[DFT-PBE] (001) WTiO4 surface (P2/c), 4.9 Å thick: surface energy = 0.72 J/m2
[DFT (LDA)] (001) monoclinic ZrO2 surface (P2_1/c), 10.6 Å thick (remark: doubtful: the cells may differ in a second way, such as a distortion that only some of them made, so their differences needn't come from the stated change): theoretical band gap = 3.75 eV [measured: bulk ZrO2 (P21/c): band gap = 5.5 eV]
[MACE-MPA-0 (machine-learned potential)] (001) monoclinic HfO2 surface (P2_1/c), 10.6 Å thick: surface energy = 1.19 J/m2
[SevenNet-0 (machine-learned potential)] Pb3SnS4 (Cmmm): volume = 26.6 Å³/atom
[B3LYP] CoP2 (P2_1/c): theoretical smallest direct gap = 1.425 eV [measured: band gap = 0.34 eV (powder, temperature dependence of resistivity)]
[DFT-PBE] (110) alpha-CuInSe2 surface, 4.2 Å thick: electron affinity = 4.09 eV [measured: CuInSe2 (I-42d): electron affinity = 4.58 eV]
[DFT-PBEsol] Co3NiSi8 (Pm-3m), Mn substituting for Co, 1 in 6: density of states within about 0.4 eV of the Fermi level = 0.368 states/eV per atom, spin polarisation near the Fermi level = -5.94 %, net spin moment of the cell = 0.572 μB, largest spin moment on one atom = 0.469 μB
[DFT (LDA)] Mg6SiSn2 (Immm) (remark: doubtful: it includes the strain energy of another functional's geometry): formation energy = -0.15 eV/atom
[DFT (LDA)] (11-20) Sr2CaF6 surface (P-3m1), 7.9 Å thick: ionization potential = 6.93 eV
[DFT-PBEsol] Ga5AlN6 (P31m), neutral N vacancy (site 3 of 3), 36-atom cell: mean outward shift of the defect site's first shell of neighbours = -0.060 Å, largest shift of a host atom = 0.082 Å
[DFT-PBEsol] (001) NaCl-type YS surface, 5.5 Å thick: density of states within about 0.2 eV of the Fermi level = 0.373 states/eV per atom
[DFT (LDA)] LaLu3N4 (Pm-3m): highest zone-centre vibration of the computed cell = 474.8 cm⁻¹
[PBE+D3(BJ)] (11-20) CuPt-ordered InAlP2 surface, 8.1 Å thick: theoretical smallest direct gap = 1.751 eV [measured: In0.5Al0.5P (zincblende random alloy, F-43m): smallest direct gap = 2.6 eV (film, low-temperature optical absorption)]
[WC] (100) Ga5P2As3 surface (Imm2), 3.9 Å thick: electron affinity = 3.53 eV
[RPBE] ζ-Fe2N-type W2C: density of states within about 0.4 eV of the Fermi level = 0.472 states/eV per atom
[PBE0@PBE] α-PbO, 2D form, 5-layer slab: electron affinity = 2.21 eV
[DFT-PBEsol] (100) NbW surface (Cmmm), 8.0 Å thick: surface energy = 3.54 J/m2
[DFT-PBEsol] (100) PtNiGe surface (I-4m2), 3.9 Å thick: work function = 4.90 eV
[MACE-MPA-0+D3(BJ) (machine-learned potential)] high-temperature clinoenstatite (MgSiO3) (C2/c): formation energy = -3.04 eV/atom [measured: MgSiO3 (enstatite, Pbca): formation enthalpy = -1545.6 kJ/mol (298 K, assessed for consistency with phase equilibria)]
[DFT-PBEsol] defect stannite ZnIn2Se4 (I-42m): hole mass (harmonic mean over directions) = 0.214 m_e
[DFT-PBE] Ta2Nb2MoWP6 (Amm2): volume = 15.6 Å³/atom
[PBE+D4] (11-20) CdZnTe2 surface (P3m1), 4.4 Å thick: electron affinity = 3.15 eV
[r2SCAN+D3(BJ)] In2GaSe3 (P1), Ge-for-Ga substitution (site 2 of 2), 1 out of 6: substitution energy = 1.83 eV
[DFT-PBE] TaNbP2O10 (P4mm) (remark: doubtful): hole mass (harmonic mean over directions) = 2.027 m_e